DFT results

HgAlS₂ (Pbam, orthorhombic) / r2SCAN / electronic permittivity by r2SCAN 6.15
KGeH3 (R3m) / the Wannier-Mott model (on r2SCAN's masses and permittivity) / radius of the exciton by the Wannier-Mott model 6.5 Å / binding energy of the exciton by the Wannier-Mott model 0.366 eV
NaMg₂Pd₂Pt (P4/mmm, tetragonal) / r2SCAN / phonon-limited resistivity at 300 K along the best direction 3.10 μΩ cm / ratio of the highest to the lowest resistivity by direction 2.13 / phonon-limited resistivity at 77 K by Ziman's formula in r2SCAN 0.72 μΩ cm / rise of the phonon-limited resistivity with temperature at 300 K in r2SCAN 0.354 % per K / Drude lifetime of the electrons at 300 K in r2SCAN 34.9 fs / plasma energy in r2SCAN 6.10 eV
ScHfOsAl (F4̄3m, cubic) / r2SCAN / formation energy -0.53 eV per atom
1T-TaTe2 (P-3m1) / r2SCAN+rVV10 / width of the hyperbolic range of photon energy 0.00 eV / chroma C* 7 / lightness L* 63 / redness a* 5 / yellowness b* 5 / least plasma energy over polarisations 2.48 eV
HfTe (P4/nmm, tetragonal) / phonons alone in r2SCAN, at 300 K / mean free path of electrons at 300 K in r2SCAN 4.7 nm
half-Heusler LiCdAs (F-43m) / r2SCAN / density 5.22 g/cm³ / energy above competing phases -73 meV/atom / cohesive energy 2.43 eV/atom
AcIr3Al2 (P6/mmm) / PBEsol / logarithmic mean energy of the phonons that couple 8.7 meV / London penetration depth without defects 48 nm / coherence length without defects 91 nm / spread of the superconducting gap over the Fermi surface 126 % / product of λ and the phonons' mean square energy 150 meV²
Ti₃Mn₃BP₂ (P6̄2m, hexagonal) / r2SCAN / formation energy -0.89 eV per atom
Nb₅B₃C (Cmcm, orthorhombic) / r2SCAN / density 7.62 g/cm³ / energy above competing phases 85 meV/atom / cohesive energy 7.16 eV/atom / states at Fermi level 0.33 per eV per atom
NaPt (P6₃/mmc, hexagonal) / r2SCAN / density 10.97 g/cm³ / energy above competing phases 99 meV/atom / cohesive energy 3.61 eV/atom / states at Fermi level 0.33 per eV per atom
Ta₃Au₇Cd₆ (P4/mmm, tetragonal) / a sum over the Fermi surface (r2SCAN on LDA's structure, without spin-orbit coupling) / resistivity times mean free path, along the worst axis 58.4 10⁻¹⁶ Ω m² / spin polarisation of the current, negative for the minority spin 0.0 %
NaZr₂Te₃ (R3m, rhombohedral) / r2SCAN / density 6.15 g/cm³ / energy above competing phases 19 meV/atom / cohesive energy 4.28 eV/atom / states at Fermi level 0.61 per eV per atom
Zr(CO3)F2 (Cmm2) / HSE06 / volume 14.3 Å³ per atom
TlAs (R3̄m, rhombohedral) / PBEsol with the coupling to phonons / Sommerfeld coefficient γ 3.95 mJ/(mol K²)
orthorhombic ZnCl₂ / rev-vdW-DF2 / volume 24.7 Å³ per atom; vs measured: ZnCl2 (P21/c): volume 25.10 Å³/atom (diffraction)